According to r²SCAN, full-Heusler Co₂FeGa has a volume per atom of 11 Å^3/atom. In experiments on it, the volume is 11.80 Å³/atom (diffraction).
At the r²SCAN level, FeCo₄Ni₄ (No. 139) shows a volume per atom of 11 Å^3/atom.
According to r²SCAN, Th₂NiC (No. 63) has a volume per atom of 20 Å^3/atom.
According to r²SCAN, Fe₃Ir₂ (No. 12) has a volume per atom of 13 Å^3/atom.
According to r2SCAN+U, Gd3MoO7 (P212121) has a volume per atom of 13 Å^3/atom.
At the GGA-PBEsol level, Fe3Co4Ga (P4/mmm) shows a volume per atom of 11 Å^3/atom.
At the HSE level, Ba₂CuTeO₆ (No. 139) shows a volume per atom of 14 Å^3/atom. Experiment gives Ba2CuTeO6 (I4/m) a volume of 13.50 Å³/atom (diffraction).
According to r²SCAN, Ba₃Ga₂O₅F₂ (No. 139) has a volume per atom of 15 Å^3/atom.
At the r2SCAN+rVV10 level, AgSbTe (No. 62) shows a volume per atom of 33 Å^3/atom.
At the r2SCAN+rVV10 level, As2I4 (P-1) shows a volume per atom of 38 Å^3/atom.
According to r2SCAN+rVV10, ScInSe₂ (No. 166) has a volume per atom of 25 Å^3/atom.
According to r2SCAN+rVV10, Ba₂AsCl (No. 166) has a volume per atom of 36 Å^3/atom.
At the r²SCAN level, YCo₂Ga₃ (No. 63) shows a volume per atom of 16 Å^3/atom.
According to r2SCAN+rVV10, CaSO₄·2H₂O (No. 15) has a volume per atom of 10 Å^3/atom. In experiments on it, the volume is 10.18 Å³/atom (4 K, diffraction).
According to r2SCAN+rVV10, CoC₅H₅O₄NS·3H₂O (No. 4) has a volume per atom of 9 Å^3/atom. As measured, it has a volume of 9.44 Å³/atom (293 K, diffraction).
At the GGA-PBEsol level, ScZr₂N (No. 65) shows a volume per atom of 18 Å^3/atom.
At the r²SCAN level, KNa₇Al₈Si₈O₃₂ (No. 1) shows a volume per atom of 13 Å^3/atom.
According to r²SCAN, CrMn3P4 (Pm) has a volume per atom of 14 Å^3/atom.
According to r²SCAN, Mn₃Al (No. 139) has a volume per atom of 13 Å^3/atom.
According to r²SCAN, magnesium metastannate (No. 161) has a volume per atom of 11 Å^3/atom.
According to r²SCAN, LiSbS₂ (No. 15) has a volume per atom of 22 Å^3/atom.
According to r²SCAN, Mn5Ge (Cmmm) (no spin) has a volume per atom of 11 Å^3/atom.
At the r²SCAN level, Ti₈C₅ (No. 166) shows a volume per atom of 12 Å^3/atom.
At the r²SCAN level, TiTaSi (No. 70) shows a volume per atom of 16 Å^3/atom.